DFT results

Eu1 Mg1 Pd1 (space group Pnma, no. 62) / BEEF-vdW / mean atomic volume: 24.6 A^3/atom [experiment: volume 23.96 Å³/atom (diffraction)]
Nd1 Rb1 Se3 Zn1 (space group Cmcm, no. 63) / DFT-r2SCAN / mean atomic volume: 30.4 A^3/atom
Fe3Si (space group Fm-3m) / DFT-r2SCAN / mean atomic volume: 11.1 A^3/atom [experiment: volume 11.24 Å³/atom (diffraction)]
Ag1 Hf2 (space group I4/mmm, no. 139) / DFT-r2SCAN / mean atomic volume: 20.4 A^3/atom